NdNiSn (Pnma) by GGA-PBE -> unit-cell parameter a 7.468 Å, length of lattice vector b 4.585 Å, lattice parameter c 7.678 Å; vs measured: a = 7.325, b = 4.515, c = 7.725 Å (diffraction, on the paper's own axes)
rhodochrosite (manganous carbonate) (R-3c), ε_biax = -3% in the (0001) plane by PBE+U -> net magnetization 0.0 Bohr magnetons per atom
KLiTa2O6 (R3), ε_biax = +0.75% in the (0001) plane by r²SCAN -> calculated minimum vertical band gap 3.320 eV
CuIO3 (P63) by MACE-MPA-0 (machine-learned potential) (remark: doubtful: it relaxed to a cell whose proportions differ from the given one's by over 8%) -> average volume per atom 16 Å³/atom
carbon dioxide (P6222) by r²SCAN -> average volume per atom 8 Å³/atom; vs measured: CO2 (Pa-3): volume = 14.82 Å³/atom (150 K, diffraction)
LiAuWCl6 (R3) by rev-vdW-DF2 -> calculated band gap Eg 0.0 eV
Ge3Si2C (P3m1), ε_biax = -1.5% in the (0001) plane by GGA-PBE -> calculated band gap Eg 0.0 eV
In2O (Pn-3m) by GGA-PBE -> average volume per atom 23 Å³/atom
LiAg2H6 (P321), ε_biax = -1.5% in the (10-10) plane by SevenNet-0 (machine-learned potential) -> average volume per atom 9 Å³/atom
PbSrHf2O6 (I-42m) by GGA-PBE -> lowest zone-center optical phonon frequency (negative if imaginary) -84.98 1/cm
bismuth(III) chloride, two-dimensional crystal by WC -> ionization potential (IP) 7.7 eV
Sn2Si3Ge5 (Cm) by PET-OMAD-S (machine-learned potential) -> ΘD (elastic) 305.9 K
Zr3CrCo8 (R3m) by GGA-PBE -> average volume per atom 13 Å³/atom
Hg4PTe2Br (Pmm2) by GGA-PBE -> formation energy -0.1 eV/atom
tin(IV) oxide (P6222) by RPBE+D3 -> formation energy -1.2 eV/atom; vs measured: SnO2 (rutile, P42/mnm): formation enthalpy = -138.8 kcal/mol, or -2.006 eV/atom
tetragonal WSi2 (I4/mmm) by GGA-PBEsol -> formation energy -0.4 eV/atom; vs measured: formation enthalpy = -94.1 kJ/mol (298 K)